Compound & Space group & Functional & Remark & Bulk-to-shear modulus ratio & Longitudinal acoustic velocity [km/s] & Transverse speed of sound [km/s] & Debye velocity [km/s] & Debye temperature [K] & Glass limit of κ_lat [W/m-K] & experimental value \\
\hline
Mg2CdS3 & Fdd2 & DFT (r2SCAN) & - & 3.03 & 5.33 & 2.55 & 2.87 & 298 & 0.71 & - \\
Nb3Ru4Zn & P4/mmm, No. 123 & DFT (r2SCAN) & metallic, and in good metals electrons carry most of the heat & 2.48 & 6.06 & 3.10 & 3.47 & 418 & 1.1 & - \\
V4GeC2As & P-6m2, No. 187 & DFT (r2SCAN) & metallic, and in good metals electrons carry most of the heat & 1.93 & 7.21 & 3.99 & 4.45 & 582 & 1.6 & - \\
Sc5MgIn6 & Immm, No. 71 & DFT (r2SCAN) & metallic, and in good metals electrons carry most of the heat & 1.67 & 4.61 & 2.66 & 2.95 & 313 & 0.70 & - \\
CsYHgSe3 & Cmcm & r2SCAN+rVV10 & - & 1.55 & 2.97 & 1.75 & 1.94 & 184 & 0.37 & - \\
C26H30Cl2F2N4O2Pd & P-1, No. 2 & r2SCAN+rVV10 & - & 2.12 & 3.50 & 1.88 & 2.10 & 298 & 0.92 & - \\
YRu3Si2 & P6/mmm, No. 191 & DFT (r2SCAN) & metallic, and in good metals electrons carry most of the heat & 2.18 & 6.36 & 3.39 & 3.79 & 448 & 1.2 & YRu3Si2 (hexagonal, LaRu3Si2-type distorted kagome, P63/m): Debye temperature 460 K (ceramic, calorimetric, low-temperature specific heat) \\
Cs2Cu2TiSe4 & P42/mcm & r2SCAN+rVV10 & - & 1.62 & 3.48 & 2.02 & 2.24 & 223 & 0.47 & - \\
BaCuIrO5 & P-1 & DFT (r2SCAN) & - & 1.77 & 3.99 & 2.26 & 2.52 & 318 & 0.85 & - \\
Ti2Ta3Mo4 & P-3m1, No. 164 & DFT (r2SCAN) & metallic, and in good metals electrons carry most of the heat & 3.59 & 4.91 & 2.21 & 2.50 & 292 & 0.80 & - \\
Ti3Co2Pt & P4/mmm, No. 123 & DFT (r2SCAN) & metallic, and in good metals electrons carry most of the heat & 2.65 & 5.42 & 2.72 & 3.05 & 374 & 1.0 & - \\
La2SeS2 & Immm, No. 71 & r2SCAN+rVV10 & - & 3.29 & 4.12 & 1.91 & 2.16 & 200 & 0.43 & - \\